Computed values

compound; symmetry; system; experiment; theory; remark; εs
alpha-Li3AlH6; -; [0001] axis strained by +3%, remaining dimensions unchanged; -; GGA-PBEsol; -; 10
3R-WS2; #160; uniaxial strain ∥ [11-20]: -0.8%; -; PBE+D3(BJ); -; 12
6H-ZnS; #186; -; ZnS (F-43m): static permittivity = 8.9 (300 K, oscillator fit to infrared reflectivity); GGA-PBE; -; 9
KMgBO3; #194; -; -; GGA-PBEsol; -; 8
cubic double perovskite Ba2YNbO6; -; -; static permittivity = 33 (at 1 MHz); GGA-PBE; -; 80
ordered Ge1.5Si1.5N4; #146; -; -; GGA-PBEsol; -; 11
4H-SiC; -; (0001) plane strained biaxially by +3%; unstrained SiC (4H, P63mc): static permittivity = 9.66 (300 K); GGA-PBEsol; -; 11
B4 MgS; -; -; MgS (rock salt, Fm-3m): static permittivity = 11; GGA-PBE; -; 7
AlAs; #216; lattice fixed to that of AlP; unstrained AlAs (F-43m): static permittivity = 10.06 (300 K, derived from the measured refractive index); PBE+D3; -; 11
Cs4I3Br; Im-3m; at 6 GPa; -; GGA-PBE; -; 6
MgZn2Se3; #156; -; -; GGA-PBEsol; -; 9
TiSiC2; #156; -; -; GGA-PBEsol; doubtful; 23